BaO (P63mc)
functional: DFT (LDA)
theoretical smallest direct gap: 2.402 eV
expt.: BaO (NaCl type, Fm-3m): smallest direct gap 3.98 eV (single crystal, 2 K, direct gap at X point)

scheelite-type LuVO4 (I41/a), +1.6% biaxial strain in the (001) plane
functional: mTASK
theoretical smallest direct gap: 3.612 eV
expt.: LuVO4 (I41/amd): optical gap 3.76 eV (at an unstated temperature, by optical absorption, on a single crystal)

La2S2Te (P-3m1)
functional: DFT-r2SCAN
theoretical smallest direct gap: 2.516 eV

Pb2CdSeTe2 (I4/mmm)
functional: HISS
theoretical smallest direct gap: 1.576 eV

Sn3SbO4F3 (R3), on the lattice of Sn3AsO4F3
functional: DSH
theoretical smallest direct gap: 4.963 eV

Cs2CuAuCl6 (I4/mmm)
functional: DFT-HSE06
theoretical smallest direct gap: 1.476 eV
hole mass (harmonic mean over directions): 0.587 m_e

HgAlInSe2Te2 (C2)
functional: evGW0@r2SCAN
theoretical smallest direct gap: 1.924 eV

Cd7HgS7Se (R3m), +1% uniaxial strain along [0001]
functional: DFT-HSE06
theoretical smallest direct gap: 1.075 eV

PbZrN2 (R-3m), on the lattice of CaZrN2
functional: HISS
theoretical smallest direct gap: 2.088 eV

B2ClBr5 (Pm)
functional: DSH
theoretical smallest direct gap: 7.575 eV

YGeTaO6 (P312)
functional: DD-r2SCANH
theoretical smallest direct gap: 6.090 eV
median energy of the optical transitions: 11.82 eV

Al2SSe2 (Cc), -1% uniaxial strain along [001]
functional: DFT-HSE06
theoretical smallest direct gap: 3.736 eV
hole mass (harmonic mean over directions): 1.331 m_e
energy relative to the unstrained cell: 0.590 meV/atom
uniaxial stress, positive in tension: -0.734 GPa

C6H14N4O4Te2 (P-1)
functional: rVV10
theoretical smallest direct gap: 1.502 eV

Ba4N2HCl (R-3m)
functional: DFT-r2SCAN
theoretical smallest direct gap: 1.377 eV

corundum-type In2O3 (R-3c), -3% uniaxial strain along [1-100]
functional: DSH
theoretical smallest direct gap: 3.549 eV
expt.: unstrained In2O3 (cubic, Ia-3): band gap 2.8 eV

Cd2Al2SiGeO8F2 (C2), -2.4% uniaxial strain along [010], other dimensions held
functional: DSH
theoretical smallest direct gap: 6.464 eV

PbZrO3 (Amm2), +1.5% shear strain between [100] and [010]
functional: DFT-HSE06
theoretical smallest direct gap: 3.998 eV
hole mass (harmonic mean over directions): 0.567 m_e
energy relative to the unstrained cell: 0.766 meV/atom
shear stress: 1.121 GPa

ScBiO3 (Cc), at 2.5 GPa
functional: HSEsol
theoretical smallest direct gap: 3.794 eV

Sr4ZnCdSi4O2S12 (P-4), +3% uniaxial strain along [100]
functional: DFT-HSE06
theoretical smallest direct gap: 4.393 eV
hole mass (harmonic mean over directions): 1.809 m_e
energy relative to the unstrained cell: 4.100 meV/atom
uniaxial stress, positive in tension: 1.903 GPa

NaCuSe (Cmme), -2% biaxial strain in the (001) plane
functional: DD-r2SCANH
theoretical smallest direct gap: 3.704 eV
median energy of the optical transitions: 6.715 eV

PtZrSnSe6 (P312)
functional: DFT-HSE06
theoretical smallest direct gap: 1.587 eV

delafossite AgInO2 (R-3m)
functional: DFT-HSE06
theoretical smallest direct gap: 2.539 eV
expt.: smallest direct gap 3.0 eV (3-layer polytype, powder, diffuse reflectance)

C22H12N2O2S (P-1), at 1.5 GPa
functional: HSE06+D3(BJ)
theoretical smallest direct gap: 1.332 eV

Hg3MgSe2Te2 (R3m)
functional: SCAN0
theoretical smallest direct gap: 0.736 eV